Calculated properties

ordered W0.5Mo0.5Te2 [P-6m2]
functional: LDA
remark: doubtful
harmonic mean of the directional hole effective masses: 0.551 m₀

GeSi3O8 [C2/m], -1.5% biaxial strain in the (100) plane
functional: PBEsol
harmonic mean of the directional hole effective masses: 1.293 m₀
elastic strain energy: 6.429 meV atom⁻¹
half-trace of the in-plane stress tensor (compression negative): -7.935 GPa

2H-silver indium oxide, under biaxial strain of -3% in the (0001) plane, other dimensions fixed
functional: LDA
remark: doubtful: the gap is so narrow that the bands may be inverted
harmonic mean of the directional hole effective masses: 1.054 m₀

3R-molybdenum disulphide, under biaxial strain of -0.5% in the (0001) plane
functional: r²SCAN
harmonic mean of the directional hole effective masses: 0.671 m₀
lab value: unstrained MoS2 (2H, P63/mmc): hole mass 0.8 m_e (in the basal plane, 20 K, ARPES)

SrSnO2 [Cmc21]
functional: LDA
harmonic mean of the directional hole effective masses: 0.428 m₀

KSc2TaO6 [P4mm]
functional: r²SCAN
remark: doubtful
harmonic mean of the directional hole effective masses: 2.098 m₀

CuAlTi2O6 [R3], under biaxial strain of -2.25% in the (0001) plane, other dimensions fixed
functional: PBEsol
remark: doubtful: two programs disagree under PBEsol
harmonic mean of the directional hole effective masses: 3.505 m₀

ordered Sn0.75Si0.25O2 [P2], +1% [100] uniaxial strain
functional: PBEsol
remark: doubtful
harmonic mean of the directional hole effective masses: 2.236 m₀

14H-silicon carbide, under biaxial strain of +2% in the (0001) plane
functional: PBE
harmonic mean of the directional hole effective masses: 0.505 m₀
half-trace of the in-plane stress tensor (compression negative): 10.61 GPa
lab value: unstrained SiC (phase not stated): hole mass 1 m_e (mean value)

CsLiSnN2 [P-4m2], under biaxial strain of +0.5% in the (001) plane
functional: r²SCAN
remark: doubtful
harmonic mean of the directional hole effective masses: 1.583 m₀

silver aluminate [P6_3/mmc], under biaxial strain of +0.5% in the (0001) plane
functional: PBE+D3(BJ)
remark: doubtful
harmonic mean of the directional hole effective masses: 2.401 m₀

potassium hexabromoselenate [Fm-3m], +2% [110] uniaxial strain
functional: LDA
remark: doubtful
harmonic mean of the directional hole effective masses: 0.821 m₀

MgCd3Zn3Se7 [R3m], under biaxial strain of +3% in the (0001) plane
functional: PBEsol
harmonic mean of the directional hole effective masses: 1.136 m₀
elastic strain energy: 12.36 meV atom⁻¹
half-trace of the in-plane stress tensor (compression negative): 2.660 GPa

ordered In0.5Al0.5N [Cm], under biaxial strain of +0.8% in the (001) plane
functional: PBE
harmonic mean of the directional hole effective masses: 0.499 m₀

YSc2GaN4 [I4/mmm]
functional: PBE
harmonic mean of the directional hole effective masses: 0.415 m₀

InGaAl2N4 [Pm]
functional: LDA
harmonic mean of the directional hole effective masses: 0.575 m₀

ordered ZrS0.5Se1.5 [C2]
functional: PBEsol
harmonic mean of the directional hole effective masses: 2.410 m₀

Ba3ZrTi2O9 [Amm2], under biaxial strain of +2% in the (001) plane, other dimensions fixed
functional: LDA
harmonic mean of the directional hole effective masses: 1.394 m₀

ordered Ga0.8In0.2N [R-3m]
functional: PBEsol
remark: doubtful
harmonic mean of the directional hole effective masses: 0.629 m₀

SnPbSSe, sheet
functional: PBE
harmonic mean of the directional hole effective masses: 0.200 m₀

ordered CaZr0.5Ti0.5O3 [Amm2]
functional: PBE
harmonic mean of the directional hole effective masses: 1.711 m₀

NaNbSe2 [P63/mmc], +2.4% biaxial strain in the (0001) plane
functional: PBE
harmonic mean of the directional hole effective masses: 0.711 m₀

ordered Ba0.5Sr0.5ZrO3 [P4/mmm]
functional: MS2
remark: doubtful
harmonic mean of the directional hole effective masses: 1.268 m₀

ordered SrHf0.5Zr0.5O3 [I4/m], under biaxial strain of +1.6% in the (001) plane
functional: r²SCAN
remark: doubtful
harmonic mean of the directional hole effective masses: 2.311 m₀